1. wurtzite MgSe (space group P63mc), neutral Se interstitial, 36-atom cell: HSE06@PBE theoretical largest energy gap near the Fermi level 2.967 eV, theoretical HOMO-LUMO gap 2.967 eV; vs experimental value: undoped MgSe (zincblende, F-43m): band gap = 4.0 eV
2. 1T-VSe$_2$, Cd$_\text{V}$ center, 1/9 substitution: HSE06+D3(BJ) (remark: doubtful) net spin magnetic moment per cell 8.672 Bohr magnetons
3. lithium magnesium iridium oxide (Li$_2$MgIrO$_4$) (space group P2/m, #10), neutral Va$_\text{Mg}$ center, relative to the pure elements, supercell of 32 atoms: optB88-vdW (remark: doubtful: it includes the strain energy of another functional's geometry) E$_{form}$ 5.48 eV
4. Al3 As4 Ga2 Sb1 (space group Imm2, #44): r2SCAN+D4 theoretical largest energy gap near the Fermi level 1.179 eV, theoretical HOMO-LUMO gap 1.179 eV
5. scandium zinc oxide (Sc$_2$Zn$_2$O$_5$) (space group R3m, #160): HSE theoretical largest energy gap near the Fermi level 4.253 eV, theoretical HOMO-LUMO gap 4.253 eV
6. indium selenide (InSe$_3$) (space group P1, #1): r2SCAN+D3(BJ)-ATM (remark: doubtful) directionally averaged hole effective mass (harmonic mean) 0.947 m0
7. Ag2ZnAsS4 (space group I-4), neutral Zn vacancy, 32-atom cell: r²SCAN electronic density of states near the Fermi level (within about 0.4 eV) 0.284 states/eV per atom
8. CdInPSe (space group R3m): GGA-PBEsol unit-cell parameter a 4.207 Å, unit-cell edge length c 20.91 Å, density 5.241 g/cm^3, mean nearest-neighbour distance 2.557 Å, average distance between Cd and its 4 nearest neighbours 2.612 Å
9. Ge4 Si5 Sn3 (space group Cm, #8), neutral Va$_\text{Si}$ center (next to 1 Ge and 3 Sn), relative to the pure elements, supercell of 24 atoms: r²SCAN E$_{form}$ 1.33 eV
10. SrGa5 (space group P6/mmm): r²SCAN atomic volume 20.9 Å3/atom
11. tantalum oxide (Ta$_2$O$_5$) (space group Cmmm, #65), Zr$_\text{Ta}$ center, 1/8 substitution: PET-OMat-S (machine-learned potential) energy of substitution 0.24 eV
12. titanium aluminum vanadium carbide (TiAlV$_2$C$_4$) (space group C2/m, #12), (010) slab, slab thickness = 4.4 Å: MACE-MPA-0 (machine-learned potential) (remark: doubtful) E$_{surf}$ 2.53 J m⁻²
13. rocksalt SnSe(110) surface (space group Fm$\bar{3}$m, #225), slab thickness = 12.6 Å: DFT-LDA IP 4.68 eV; vs experimental value: SnSe (orthorhombic (GeS-type, Pnma)): ionisation energy = 4.92 eV ((100) face, XPS secondary cut-off)
14. Co-Cu compound Co$_7$Cu (space group Imm2, #44), (100) slab, slab thickness = 6.1 Å: EAM (force field) E$_{surf}$ 2.20 J m⁻²
15. Rh-Ni-Ga compound Rh$_2$NiGa$_3$ (space group P4/mmm, #123), (101) slab, slab thickness = 11.3 Å: HSE12+SOC electronic density of states near the Fermi level (within about 0.2 eV) 0.323 states/eV per atom
16. HfZrAg2 (space group P4mm), Nb substituting for Zr, 10% Nb: HSE electronic density of states near the Fermi level (within about 0.4 eV) 0.429 states/eV per atom
17. Sc2RuGeSi (space group C2/m), (010) surface, 6.1 Å film: HSE theoretical E$_{gap}$ 0.00 eV
18. ζ-Cu$_{10}$Sn$_3$ (space group P6$_3$/m, #176), Ni$_\text{Cu}$ center (site 1 of 4), 1/20 substitution: r²SCAN unit-cell parameter a 7.247 Å, unit-cell edge length c 7.862 Å, avg. dopant–NN distance (6 neighbors) 2.621 Å, relative change in volume per atom -0.723 %
19. MoVSe4 (space group P-6m2), neutral Mo vacancy, 24-atom cell: HSE06+D3(BJ)-ATM net spin magnetic moment per cell 5.692 Bohr magnetons, maximum local spin moment 1.297 Bohr magnetons
20. Pt1 S1 Se1 Sn1 Te4 Zr1 (space group Cm, #8): GGA-PBEsol (remark: doubtful: the cell and its end members may not have kept one structure) SnPt$_2$STe$_4$Se–SnZr$_2$STe$_4$Se mixing energy (Cm endmembers as reference) 8.776 meV per atom
21. MgAl2GeO6 (space group C2/c): MACE-MPA-0 (machine-learned potential) Voigt–Reuss–Hill shear modulus 55.70 GPa, E$_{VRH}$ 140.8 GPa, Poisson's ratio (Voigt–Reuss–Hill average) 0.264, v$_L$ (polycrystal) 7.016 km s⁻¹, transverse acoustic velocity v$_T$ in polycrystalline form 3.975 km s⁻¹, Debye characteristic temperature from elastic data 580.8 K
22. Mo-Ru-Al compound MoRuAl$_4$ (space group Cmmm, #65), (010) slab, slab thickness = 4.2 Å: vdW-DF-cx WF 3.24 eV
23. Mg1 Pb3 S3 Se1 (space group R3m, #160), neutral Va$_\text{Pb}$ center (site 2 of 3), relative to the pure elements, supercell of 32 atoms: WC (remark: doubtful: it includes the strain energy of another functional's geometry) E$_{form}$ 2.22 eV
24. Zn2Au2LaMg (space group #164), (10-10) surface, 11.6 Å film: GGA-PBEsol WF 4.30 eV
25. Hf-Pd-Zn compound HfPd$_4$Zn$_5$ (space group P4/mmm, #123), (110) slab, slab thickness = 8.7 Å: r²SCAN mean nearest-neighbour distance 2.603 Å, z$_{max}$ − z$_{min}$ of the slab's atomic positions 6.721 Å, shortest interatomic distance 2.534 Å
26. TiHf2TaSe8 (space group C2/m): r2SCAN+D3(BJ) atomic volume 23.5 Å3/atom
27. K5AuCl4 (space group C2/m): r²SCAN unit-cell parameter a 14.98 Å, lattice parameter b 4.481 Å, unit-cell edge length c 11.07 Å
28. Ag1 Cu1 Hg1 Se4 Si1 (space group I$\bar{4}$, #82), Ga$_\text{Hg}$ center, 1/4 substitution: r2SCAN+D3(BJ)-ATM energy of substitution 0.03 eV
29. Ga5 P4 Sb1 (space group Cm, #8): mBEEF (remark: doubtful) m$_e$* 0.22 m0
30. Ti-Ta-Mo compound TiTaMo$_2$ (space group P4mm, #99), (110) slab, slab thickness = 8.9 Å: HSE electronic density of states near the Fermi level (within about 0.2 eV) 0.681 states/eV per atom
31. hafnium nitride (HfN), (11$\bar{2}$0)-oriented film, ca. 8 Å thick: HSE WF 3.66 eV
32. LiNbO3-type LiUO$_3$, Hg$_\text{Li}$ center, 1/8 substitution: GGA-PBEsol theoretical largest energy gap near the Fermi level 0.860 eV, theoretical HOMO-LUMO gap 0.019 eV